Crystal; Space group; System; Functional; Result; measured
antiperovskite tetracobalt nitride; -; uniaxially strained by -1% along [111]; DFT-r2SCAN; "electronic DOS in a window of about ±0.2 eV centered on the Fermi energy 0.932 states/eV per atom; spin polarisation near the Fermi level -78.60 %; maximum local spin moment 2.100 Bohr magnetons; strain energy per atom 0.398 meV/atom; axial stress under uniaxial loading (tensile positive) -1.655 GPa"; Co4N (Pm-3m): ordered moment 1.48 μB (film, for Co, 300 K, XMCD)
AlCuPt2; Cmmm; -; GAM; "electronic DOS in a window of about ±0.2 eV centered on the Fermi energy 0.274 states/eV per atom; ⟨vF⟩ 7.961 10⁵ m/s; energy relative to the I4/mmm phase 41.44 meV/atom"; -
Y2NBi; P4/nmm; (110) in-plane biaxial strain of +1%; r2SCAN+SOC; "electronic DOS in a window of about ±0.2 eV centered on the Fermi energy 0.067 states/eV per atom; strain energy per atom 2.621 meV/atom; mean biaxial stress (tension positive) 1.750 GPa"; -
Ga3CdRh2; Fmmm; -; DFT-PBEsol; "electronic DOS in a window of about ±0.2 eV centered on the Fermi energy 0.461 states/eV per atom; Voigt–Reuss–Hill shear modulus 52.20 GPa; VRH Young's modulus 137.5 GPa; Poisson's ratio (Voigt–Reuss–Hill average) 0.317; longitudinal wave velocity of the polycrystalline aggregate 4.851 km s⁻¹; transverse acoustic velocity vT in polycrystalline form 2.510 km s⁻¹"; -
SnPdAu2; R3m; lattice parameters set to Au2CuSn values; TM; "electronic DOS in a window of about ±0.2 eV centered on the Fermi energy 0.388 states/eV per atom; ⟨vF⟩ 8.559 10⁵ m/s"; -
Nb4C2SeSTe2; Cm; +1.5% (100) biaxial strain, out-of-plane dimension fixed; HSE06+D3(BJ); "electronic DOS in a window of about ±0.2 eV centered on the Fermi energy 0.122 states/eV per atom; strain energy per atom 7.619 meV/atom; mean biaxial stress (tension positive) 4.750 GPa"; -
HfVS2Se2; C2/m; -; DFT-r2SCAN; "electronic DOS in a window of about ±0.2 eV centered on the Fermi energy 0.326 states/eV per atom; spin polarisation near the Fermi level 72.56 %; maximum local spin moment 1.343 Bohr magnetons"; -
In2HfY; P4/mmm; -; DFT-PBEsol; "electronic DOS in a window of about ±0.2 eV centered on the Fermi energy 0.807 states/eV per atom; ⟨vF⟩ 3.574 10⁵ m/s; direction-averaged Drude plasma frequency 4.107 eV; intraband plasma frequency ωp (E ∥ ab) 3.673 eV; ωp ∥ c 4.859 eV; ⟨ρλ⟩ (orientational average) 14.55 10⁻¹⁶ Ω m²"; -